Computed values

crystal	symmetry	system	method	remark	mean atomic volume [Å^3/atom]	measured
C54 TiSi2	-	under biaxial strain of -3.6% in the (001) plane	HSE06	-	13.0	unstrained TiSi2 (Fddd): volume 14.14 Å³/atom (diffraction)
Ba2LaSbO6	Fm-3m	-	PBEsol	-	16.0	-
Hf3ZrMo6Cr2	R3m	-	r2SCAN	-	17.2	-
Ag2HgGeTe4	I-4	under biaxial strain of -0.75% in the (001) plane	r2SCAN+D3(BJ)+SOC	-	31.5	-
Ti2Co2NiAl	P2/m	-	HSE06	-	12.5	-
In3AlP3As	Cm	-	HISS	-	24.5	-
Ti7Ge	Pm-3	-	PBEsol	-	16.1	-
Ta4Nb2Mo	Cmmm	-	HSE06	-	18.0	-
Cs4BeAs2	R-3m	-	LDA	-	39.0	-
ordered Sn0.25Ge0.75	P3m1	-	r2SCAN	-	25.8	-
palmierite-type Ba3Nb2O8	R-3m	-2.4% biaxial strain in the (0001) plane	SevenNet-l3i5 (machine-learned potential)	-	17.6	unstrained Ba3Nb2O8 (R-3m): volume 17.29 Å³/atom (diffraction)
SrPtGe3	I4mm	-	PBEsol	-	20.2	-
Na2HgBr3Cl	Amm2	-	BEEF-vdW	-	30.2	-
K2CdZnP2	P-6m2	-	LDA	-	24.2	-
RuAuZn2	P4/mmm	-	LDA	-	13.7	-
La2Pd4Pt3AuAg2	Pm	-	PBEsol	-	18.1	-
tetragonal perovskite BaPbO3	-	-	rev-vdW-DF2	-	16.7	BaPbO3 (C2/m): volume 15.47 Å³/atom (diffraction)
Zn6S3Se2Te	P3m1	under biaxial strain of +1.5% in the (0001) plane	Stillinger-Weber (force field)	-	22.9	-
La2Ir2Ni	Immm	+3% biaxial strain in the (001) plane	PET-OMat-S (machine-learned potential)	-	22.0	-
RbCs2TeF	P4/mmm	-	PBEsol	-	36.6	-
KAg3ZrSe4	P-43m	-	PBEsol+SOC	-	28.9	-
ilmenite-type ZnSiO3	R-3	-	r2SCAN+rVV10	-	8.9	ZnSiO3 (C2/c): volume 11.05 Å³/atom (diffraction)
Zr3PdZn2	P4/mmm	-	PET-MAD-S 1.6 (machine-learned potential)	doubtful: it relaxed to a cell whose proportions differ from the given one's by over 8%	18.4	-
YAlO3	R-3c	under biaxial strain of -1.2% in the (0001) plane	HSE06	-	9.9	unstrained YAlO3 (P63/mmc): volume 12.34 Å³/atom (diffraction)
Na2Pb2S3	C2/m	-	HSE06	-	28.9	-
CsNaMgSe2	I-4m2	-	LDA	-	28.2	-
Cs2Li4AsSb	Pmm2	-	r2SCAN	-	29.5	-
V6AlSn	Amm2	-	r2SCAN	-	14.4	-
Sc4SnO2Se	P-6m2	-	MACE-MPA-0 (machine-learned potential)	-	16.4	-
BaSr3Te2Br4	Pm	-	HSE06+D3(BJ)	-	36.2	-
Al7P4Sb3	R3	-	BEEF-vdW	-	24.5	-
Sc3Si	P63/mmc	-	r2SCAN	-	19.9	-